Crystal & Symmetry & System & Method & Remark & Result & observed \\
\hline
monoclinic CdSnGeO$_5$ & C2/c & neutral O vacancy (site 1 of 3), 32-atom supercell & HSE06 & - & theoretical largest spacing between adjacent energy levels near the Fermi level 2.402 eV; theoretical gap between the highest occupied and lowest unoccupied levels 2.402 eV & - \\
rhombohedral BaFe$_2$B$_2$O$_7$ & R32 & Fe-site Ru, 1 out of 6 & HSE06 & not the ground state; doubtful & theoretical largest spacing between adjacent energy levels near the Fermi level 2.217 eV; theoretical gap between the highest occupied and lowest unoccupied levels 2.217 eV; net spin magnetization integrated over the cell 24 μB; largest local spin magnetic moment μ$_{spin}$ 4.186 μB & - \\
cubic BaSnO$_3$ & Pm$\bar{3}$m & Ba-site Ce, 1 out of 8 & HSE06 & doubtful & theoretical largest spacing between adjacent energy levels near the Fermi level 1.547 eV; net spin magnetization integrated over the cell 1.75 μB; largest local spin magnetic moment μ$_{spin}$ 0.979 μB & undoped BaSnO3 (perovskite, Pm-3m): band gap = 3.1 eV \\
monoclinic CdZn$_5$SSe$_5$ & Cm & neutral Zn vacancy (site 2 of 5), 36-atom supercell & HSE06 & - & theoretical largest spacing between adjacent energy levels near the Fermi level 2.016 eV & - \\
orthorhombic AuAsTe & Pca2$_1$ & - & PBE0-1/3+SOC & - & theoretical largest spacing between adjacent energy levels near the Fermi level 1.311 eV; theoretical gap between the highest occupied and lowest unoccupied levels 1.311 eV & - \\
rhombohedral ordered CdS$_{0.8}$Se$_{0.2}$ & R$\bar{3}$m & neutral Se on the Cd site (site 3 of 3), 30-atom supercell & r2SCAN+rVV10 & - & theoretical largest spacing between adjacent energy levels near the Fermi level 0.600 eV; theoretical gap between the highest occupied and lowest unoccupied levels 0.600 eV & - \\
Mg2CdHgTe4 & I-4 & - & HISS & - & theoretical largest spacing between adjacent energy levels near the Fermi level 2.220 eV; theoretical gap between the highest occupied and lowest unoccupied levels 2.220 eV & - \\
cubic BaZrO$_3$ & Pm$\bar{3}$m & O-site Si, 4.17% Si substitution & HSE06 & - & theoretical largest spacing between adjacent energy levels near the Fermi level 1.702 eV; theoretical gap between the highest occupied and lowest unoccupied levels 1.528 eV; net spin magnetization integrated over the cell 2 μB; largest local spin magnetic moment μ$_{spin}$ 0.733 μB & undoped BaZrO3 (cubic perovskite, Pm-3m): band gap = 4.74 eV (UV-visible transmittance) \\